DFT results

hybrid DFT (HSE06) run on Li2Mg5H12 (space group C2/m) finished: calculated direct band gap = 3.27 eV, calculated band gap with SOC = 2.87 eV
hybrid DFT (HSE06) run on Tl3Sc2VS6 (space group C2/m) finished: calculated direct band gap = 1.23 eV, calculated band gap with SOC = 1.00 eV
hybrid DFT (HSE06) run on Rb2CoFeS4 (space group Fddd) finished: calculated direct band gap = 1.83 eV
r2SCAN+rVV10 run on KPbSnCl5 (space group C2/c) finished: calculated direct band gap = 3.41 eV, calculated band gap with SOC = 2.67 eV
hybrid DFT (HSE06) run on Tm5Ru2O12 (space group C2/m) (remark: 4f levels left out) finished: calculated direct band gap = 2.35 eV
hybrid DFT (HSE06) run on C11H8Cl2CuN2O (space group P-1) finished: calculated direct band gap = 2.94 eV
hybrid DFT (HSE06) run on HoTeI (space group Pmmn) (remark: 4f levels left out) finished: calculated direct band gap = 2.01 eV, calculated band gap with SOC = 1.73 eV, calculated minimum vertical band gap in the presence of SOC = 1.76 eV
DFT (r2SCAN) run on KAmW2O8 (space group C2/m) finished: calculated direct band gap = 0.92 eV, calculated band gap with SOC = 0.58 eV
hybrid DFT (HSE06) run on C10H14N4O2 (space group Cc) finished: calculated direct band gap = 4.74 eV, calculated band gap with SOC = 4.74 eV
hybrid DFT (HSE06) run on Rb2Er2PaTe6 (space group C2/m) (remark: 4f levels left out) finished: calculated direct band gap = 2.22 eV
hybrid DFT (HSE06) run on K2TlRh3F12 (space group R-3m) finished: calculated direct band gap = 2.90 eV, calculated band gap with SOC = 2.76 eV, calculated minimum vertical band gap in the presence of SOC = 2.83 eV
hybrid DFT (HSE06) run on CsVO2(SeO3) (space group P2_1) finished: calculated direct band gap = 4.53 eV, calculated band gap with SOC = 4.50 eV
hybrid DFT (HSE06) run on VBr2Cl (space group Cmcm) finished: calculated direct band gap = 2.63 eV
hybrid DFT (HSE06) run on Y2CoTiO6 (space group P2_1/c) finished: calculated direct band gap = 3.87 eV
hybrid DFT (HSE06) run on C18H14O2 (space group P-1) finished: calculated direct band gap = 2.85 eV, calculated band gap with SOC = 2.79 eV
hybrid DFT (HSE06) run on Sr2CdCl6 (space group P2_1/c) finished: calculated direct band gap = 5.74 eV, calculated band gap with SOC = 5.73 eV
hybrid DFT (HSE06) run on tantalum pentafluoride (space group Pnma) finished: calculated direct band gap = 7.97 eV, calculated band gap with SOC = 7.90 eV, calculated minimum vertical band gap in the presence of SOC = 7.93 eV
DFT (r2SCAN) run on spinel cadmium aluminum selenide finished: calculated direct band gap = 2.08 eV [measured: CdAl2Se4 (I-4): band gap = 3.08 eV (13 K, optical energy gap)]
hybrid DFT (HSE06) run on CaY2HfN4 (space group P2/m) finished: calculated direct band gap = 0.49 eV, calculated band gap with SOC = 0.48 eV, calculated minimum vertical band gap in the presence of SOC = 0.48 eV
DFT (r2SCAN) run on K2Bi2Al2O7 (space group P-3m1) finished: calculated direct band gap = 3.92 eV, calculated band gap with SOC = 3.53 eV
hybrid DFT (HSE06) run on Sr4Fe6O13 (space group Iba2) finished: calculated direct band gap = 2.41 eV
hybrid DFT (HSE06) run on K2AgIrCl6 (space group R-3) finished: calculated direct band gap = 2.58 eV, calculated band gap with SOC = 2.48 eV, calculated minimum vertical band gap in the presence of SOC = 2.48 eV
hybrid DFT (HSE06) run on C15H9Br3N2O4S (space group P-1) finished: calculated direct band gap = 3.42 eV, calculated band gap with SOC = 3.41 eV
hybrid DFT (HSE06) run on CsAuSiH6 (space group P1) finished: calculated direct band gap = 4.91 eV, calculated band gap with SOC = 4.70 eV, calculated minimum vertical band gap in the presence of SOC = 4.77 eV